Computed values

We ran r2SCAN on Sc4FeAl3 (space group P4/mmm) (under biaxial strain of +2.4% in the (001) plane) and found that its strain perpendicular to the (001) plane is -3.223 %.
We ran PET-MAD-S 1.6 (machine-learned potential) on Pd7Al (space group Fm-3m) and found that its incompressibility is 170 GPa.
When NiCuAl4 (space group C2/m) is calculated with r2SCAN+rVV10, the density of electronic states g(E) within roughly 0.2 eV on either side of the Fermi level is 0.398 states/eV per atom.
As measured, GaCl3 (C2/m) at ambient pressure has a volume of 29.31 Å³/atom (diffraction). When gallium trichloride (space group P21/c) (at a pressure of 8 GPa) is calculated with PET-OMat-S+D3(BJ) (machine-learned potential), the average volume per atom is 20 Å^3/atom.
When Li5PS4Cl2 (space group Amm2) (ε_[010] = -4.5%, uniaxial) is calculated with PBEsol, the harmonic mean of the directional hole effective masses is 1.054 m0, the elastic strain energy is 4.967 meV per atom and the uniaxial stress (+ tensile, − compressive) is -1.862 GPa.
When Cu2CdTiSe4 (space group Amm2) is calculated with HSE06, the calculated bandgap is 0.6 eV.
When bismuth oxyfluoride (space group R-3m) is calculated with r2SCAN, the G_Hill is 36.09 GPa, the Young's modulus (Voigt–Reuss–Hill average) is 94.03 GPa, the single-crystal elastic constant C11 is 150.0 GPa, the single-crystal elastic constant C12 is 63.58 GPa and the single-crystal elastic constant C13 is 50.96 GPa.
When Pd2CuSn (space group Fm-3m) is calculated with SevenNet-0 (machine-learned potential), the average volume per atom is 16 Å^3/atom.
As measured, Ca2CuO3 (Immm) has a band gap of 1.7 eV (electron spectroscopy). When dicalcium cuprate (space group Immm) is calculated with PBEsol+DMFT, the calculated bandgap is 1.1 eV.
We ran LDA on TaMo2 (space group Fd-3m) and found that its density of electronic states g(E) within roughly 0.2 eV on either side of the Fermi level is 1.088 states/eV per atom, its G_Hill is 50.64 GPa, its Young's modulus (Voigt–Reuss–Hill average) is 142.7 GPa, its single-crystal elastic constant C11 is 307.2 GPa, its single-crystal elastic constant C12 is 236.6 GPa and its single-crystal elastic constant C44 is 64.47 GPa.
When Nb2Re2Se5Te3 (space group P3m1) is calculated with rev-vdW-DF2, the magnetic moment per atom is 0.0 μB per atom.
When Ba2RhAu (space group R3m) is calculated with PET-OMat-S (machine-learned potential), the lowest ω_opt(Γ) (< 0 if imaginary) is 49.22 cm-1.
When cadmium aluminate (space group Imma) (under biaxial strain of +4.5% in the (001) plane) is calculated with r2SCAN, the average volume per atom is 11 Å^3/atom.
We ran PBEsol on Sc3RuGa2Zn3 (space group P-62m) and found that its incompressibility is 99 GPa.
We ran WC on CuTlSeS (space group P-4) (remark: doubtful: it includes the strain energy of another functional's geometry) and found that its enthalpy of formation is -0.2 eV per atom.
When double perovskite Cs2NaInBr6 is calculated with PBEsol, the average volume per atom is 34 Å^3/atom.
We ran MACE-MPA-0 (machine-learned potential) on Zn3In2Se6 (space group R3) and found that its G_Hill is 18.34 GPa, its Young's modulus (Voigt–Reuss–Hill average) is 47.55 GPa, its single-crystal elastic constant C11 is 68.07 GPa, its single-crystal elastic constant C12 is 30.95 GPa, its single-crystal elastic constant C13 is 18.88 GPa and its single-crystal elastic constant C33 is 77.49 GPa.
When NbSeS (space group P-3m1) (P-3m1 ordered phase, 38% dissimilar pairs) is calculated with LDA, the density of electronic states g(E) within roughly 0.4 eV on either side of the Fermi level is 0.557 states/eV per atom.
We ran PBEsol on Co2NiIn3 (space group I4/mmm) (I4/mmm ordered phase, 56% dissimilar pairs) and found that its magnetic moment per atom is 0.2 μB per atom.
When CdSnSeTe (space group Amm2) is calculated with SCAN (remark: doubtful: it includes the strain energy of another functional's geometry), the enthalpy of formation is -0.2 eV per atom.
In experiments on unstrained MgWO4 (P2/c), the volume is 10.98 Å³/atom (diffraction). We ran HSE06 on wolframite-type MgWO4 (space group P2/c) (+0.5% biaxial strain in the (001) plane) and found that its average volume per atom is 11 Å^3/atom.
We ran HSE06 on Mg6Si2NF (space group Fm-3m) (-0.8% biaxial strain in the (111) plane) and found that its average volume per atom is 15 Å^3/atom.
When RbLiZrF6 (space group P312) is calculated with r2SCANh, the calculated minimum direct band gap is 8.938 eV.
Experimentally, Al2Te3 (hexagonal, P63mc) has a band gap of 2.2 eV. We ran LDA+SOC on aluminum telluride (space group I41md) and found that its calculated minimum direct band gap is 1.565 eV.
When CaAg2Ga3 (space group P6/mmm) (at the lattice parameters of SrAg2Ga3) is calculated with LDA, the density of electronic states g(E) within roughly 0.2 eV on either side of the Fermi level is 0.308 states/eV per atom.
We ran PET-OMAD-S (machine-learned potential) on Pd4Tl3 (space group R-3) and found that its single-crystal elastic constant C44 is 19.21 GPa, its Poisson's ratio from the Hill-averaged bulk and shear moduli is 0.395, its longitudinal sound velocity v_l (polycrystalline) is 3.333 km/s, its transverse elastic wave velocity in the polycrystal is 1.391 km/s and its Debye temperature Θ_D from the average sound velocity is 178.4 K.
When DyPtPb (space group F-43m) is calculated with MACE-MPA-0 (machine-learned potential) (remark: not the ground state), the enthalpy of formation is -0.8 eV per atom.
When IrPd2AgO6 (space group R3) (at the lattice parameters of IrNi2AgO6) is calculated with HSE06, the density of electronic states g(E) within roughly 0.2 eV on either side of the Fermi level is 0.198 states/eV per atom.
We ran HSEsol on Ca3YNP2 (space group Immm) and found that its calculated bandgap is 1.3 eV.
We ran SevenNet-0 (machine-learned potential) on Cr4N (space group Pm-3m) (remark: without LO-TO splitting) and found that its ω_max(Γ) is 600 cm-1.
We ran r2SCAN+SOC on La4Ru4AlGa (space group C2) (under biaxial strain of +2.4% in the (100) plane) and found that its density of electronic states g(E) within roughly 0.2 eV on either side of the Fermi level is 0.426 states/eV per atom.
We ran r2SCAN on DyRu2BP (space group Cmcm) and found that its average volume per atom is 15 Å^3/atom.